Calculated properties

Li-Ni-Ir-Zn compound Li₃NiIr₅Zn (Cm, monoclinic) | r2SCAN | incompressibility: 191 GPa
barium cerium antimonide BaCeSb₂ (R3̄m, rhombohedral) | r2SCAN+rVV10 | incompressibility: 45 GPa
zirconium palladium antimonide ZrPdSb (Pnma, orthorhombic) | r2SCAN | incompressibility: 139 GPa
Pt16Sn15S17 (R3) | r2SCAN | incompressibility: 124 GPa
LaFe₆Pd₂TlSb₂₄ (Fd3̄, cubic) | PBEsol | incompressibility: 97 GPa
Al₂SiO₅ (R32, rhombohedral) | r2SCAN | incompressibility: 193 GPa [measured: Al2SiO5 (phase not stated): bulk modulus = 156 GPa]
Sr3In4Ga2As6 (P63mc) | r2SCAN | incompressibility: 52 GPa
lithium aluminum germanide LiAlGe (P4/nmm, tetragonal) | r2SCAN | incompressibility: 47 GPa
BeHfTe (Cmcm) | r2SCAN+rVV10 | incompressibility: 53 GPa
scandium carbide Sc₃C₄ (Immm, orthorhombic) | r2SCAN | incompressibility: 139 GPa [measured: Sc3C4 (P4/mnc): bulk modulus = 144 GPa]
beryllium zirconium oxide BeZrO₃ (R3̄c, rhombohedral) | r2SCAN | incompressibility: 212 GPa
hafnium sulfide HfS (P6₃/mmc, hexagonal) | r2SCAN | incompressibility: 146 GPa